Calculated properties

compound  symmetry  method  V/N [Å^3/atom]  observed
YbCuAl  P-62m  r2SCAN  18.7  -
silver(I) metaphosphate  P2₁2₁2₁  r2SCAN  13.9  AgPO3 (P21/c): volume 13.11 Å³/atom (diffraction)
BaCu₄S₃  Cmcm  r2SCAN  18.1  volume 18.24 Å³/atom (diffraction)
K₂Ta₂NiAs₄  C222  r2SCAN+rVV10  24.4  -
elemental bromine  Cmcm  rev-vdW-DF2  31.2  Br (Cmce): volume 31.89 Å³/atom (5 K, diffraction)
lithium persulfide  P6₃/mmc  r2SCAN+rVV10  16.1  -
CsCdSb  P2₁3  PBE  41.7  -
Ni₂InSb  Pmma  r2SCAN  17.1  -